DFT results

GaAl6P7 in R3, #146, neutral missing aluminum atom (site 2 of 2), 28-atom cell by DFT-PBEsol (remark: doubtful: the moment doesn't fit the electron count, so bands are partly filled on this k-mesh) → net spin moment of the cell 1.669 μB, largest spin moment on one atom 0.212 μB
ZrAg2In in Fm-3m, #225, neutral missing zirconium atom, 32-atom cell, from the pure elements by DFT-PBEsol (remark: doubtful) → defect formation energy 0.68 eV
Cd3Zn6Se3AsTe5 in P1, #1, close pair by r²SCAN+rVV10+SOC (remark: doubtful: it includes the strain energy of another functional's geometry) → interaction energy of the pair (negative for attraction) 0.099 eV
LaPd2Hg2 in Fmmm, #69 by DFT-PBEsol → density of states within about 0.4 eV of the Fermi level 0.534 states/eV per atom
(100)-oriented Mg3Hg2Se5 surface in I-4m2, #119, 6.4 Å film by HISS → ionization energy 6.00 eV
MoRu3Al2 in P4/mmm, (110) surface, 4.2 Å film by DFT-HSE06 → work function 4.80 eV
AlGeP in P3m1, (11-20) surface, 7.8 Å film by DFT-HSE06 → computed smallest direct gap 1.154 eV
Mg2YAs2, (11-20) film, about 11 Å thick (on the ordered crystal's own axes), with Al for the outermost Mg by TASK → density of states within about 0.2 eV of the Fermi level 0.196 states/eV per atom
Ti4Ga2CN in P-3m1, #164, vanadium incorporated on the titanium sublattice (next to 3 C), 1 in 16 by DFT-r2SCAN → density of states within about 0.4 eV of the Fermi level 0.391 states/eV per atom
Ba3Ca, slab cut parallel to the (110) plane, about 14 Å thick, with Eu for the outermost Ba by DFT-HSE06 → computed band gap 0.00 eV
HfTiSe3Te in P3m1, #156, antimony incorporated on the tellurium sublattice, 1 in 4 by rev-vdW-DF2 (remark: doubtful: it includes the strain energy of another functional's geometry) → substitution energy 1.16 eV
Cs3K2NaP3H3 in R3, #146 by DFT-PBEsol → energy of formation -0.32 eV/atom
YRh2Sn in P63/mmc, Sb substituting for Sn, 1 in 8 by r²SCAN+SOC (remark: doubtful: it includes the strain energy of another functional's geometry) → substitution energy -0.30 eV
V2MoB6 in P6/mmm by r²SCAN-L → density of states within about 0.4 eV of the Fermi level 0.440 states/eV per atom
TiNiSi-type YPdAl by r²SCAN+D3(BJ)-ATM → energy of formation -0.93 eV/atom
RuRh2Ga3 in P-3m1, #164, neutral missing rhodium atom (site 3 of 3), 36-atom cell by DFT-r2SCAN → density of states within about 0.4 eV of the Fermi level 0.295 states/eV per atom
MgBi2 in C2/m, #12, neutral bismuth antisite on the magnesium site, 36-atom cell by rev-vdW-DF2 (remark: doubtful: the cells may differ in a second way, such as a distortion that only some of them made, so their differences needn't come from the stated change) → density of states within about 0.4 eV of the Fermi level 0.453 states/eV per atom
chalcopyrite ZnGeN2 by DFT-PBEsol → lattice constant a 4.543 Å, lattice constant c 8.765 Å
CaSnO3 in R-3, Mg substituting for Ca, 1 in 14 by DFT-HSE06 → computed widest gap near the Fermi level 4.738 eV, computed gap between filled and empty levels 4.738 eV; vs experimental value: undoped CaSnO3 (R-3): band gap = 4.4 eV (powder, optical absorption)
H2MnP2O7 in C2/c, #15, arsenic incorporated on the phosphorus sublattice, 1 in 8 by DD-r²SCANH → computed widest gap near the Fermi level 7.290 eV, computed gap between filled and empty levels 7.290 eV, net spin moment of the cell 20 μB, largest spin moment on one atom 4.460 μB
(010)-oriented HgZn2SSe2 surface in Cm, #8, 6.0 Å film by DFT-HSE06 → mean distance to the nearest neighbour 2.380 Å, distance between the film's outermost nuclei 4.606 Å, shortest distance between two atoms 2.270 Å
Ti5NbCo6 in C2/m, #12, iridium incorporated on the cobalt sublattice (next to 5 Co, 2 Nb and 6 Ti), 1 in 12 by DFT-r2SCAN → lattice constant a 7.742 Å, lattice constant b 11.75 Å, lattice constant c 4.072 Å, mean distance from the doped site to its 13 nearest neighbours 2.720 Å, change in volume per atom 1.577 %
In2Te5(I) by rVV10 → shear modulus (Hill average) 9.07 GPa, Young's modulus (Hill average) 23.78 GPa, Poisson's ratio (Hill average) 0.310
Fe2CrCSn in P4/mmm by DFT-PBEsol → bulk modulus 198 GPa
AuCu6In2 in C2/m, #12 by DFT-r2SCAN → bulk modulus 127 GPa
InGa5P6 in P-4m2, #115, neutral indium antisite on the phosphorus site (site 1 of 3), 24-atom cell, from the pure elements by DFT-PBEsol → defect formation energy 2.85 eV
AuCu3Sn2Bi2 in P3m1, #156 by PET-OMat-S (machine-learned potential) (remark: without LO-TO splitting) → top optical phonon 212 cm-1
Au8CuIn2 in Immm by PET-MAD-S 1.6 (machine-learned potential) (remark: without LO-TO splitting) → top optical phonon 144 cm-1
InGa2Al5N8 in C222, #21 by DFT-r2SCAN → onset of strong absorption (10 per μm) 4.346 eV, reflectance at 589 nm 14.90 %, refractive index at 589 nm 2.257, extinction coefficient at 589 nm 0.000, refractive index at 193 nm 2.913, extinction coefficient at 193 nm 0.848
SnH2F2 in P2_1, #4, two-dimensional (2D) nanosheet, 2 layers by rVV10 (remark: doubtful) → mean electron mass 1.97 m_e
AlB2-type TiB2 in P6/mmm, #191, germanium incorporated on the titanium sublattice, 1 in 8 by rMS-RPBEl (remark: doubtful: it includes the strain energy of another functional's geometry) → substitution energy 6.87 eV
(001)-oriented Ir2Si surface in Pnma, #62, 15.3 Å film by DFT-HSE06 → density of states within about 0.2 eV of the Fermi level 0.386 states/eV per atom